DFT results

β-silver monoiodide by DFT-r2SCAN -> ρ 5.48 g/cm³, formation energy ΔEcp relative to the most competing phases -82 meV/atom, E_coh 2.37 eV/atom; vs expt.: density 5.69 g/cm³ (iodargyrite, measured specific gravity); AgI (phase not stated): cohesive energy 2.3 eV per atom
SrO₂ (strontium dioxide) in Pnma, No. 62 by r2SCAN+rVV10 -> mean atomic volume 14.8 Å3/atom; vs expt.: SrO2 (I4/mmm): volume 13.76 Å³/atom (diffraction)
LiAs (lithium monoarsenide) in P2₁/c, No. 14 by DFT-HSE06 -> theoretical smallest valence-to-conduction band separation at the same k-point 1.24 eV
Cs₃NaGe₄ in Cmcm, No. 63 by DFT-r2SCAN -> magnetization M 0.00 μB per atom
LuMgF₅ in P2₁2₁2₁, No. 19 by DFT-r2SCAN -> magnetization M 0.00 μB per atom
Sr₂ZnAs₂ in Pmmn, No. 59 by DFT-HSE06 -> magnetization M 0.00 μB per atom
Ce₂RuN₃ in Immm, No. 71 by DFT-r2SCAN -> ρ(300 K) 20.1 μΩ-cm
Ra₃GeO in Pnma, No. 62 by r2SCAN+rVV10 -> formation energy from the elements -1.37 eV/atom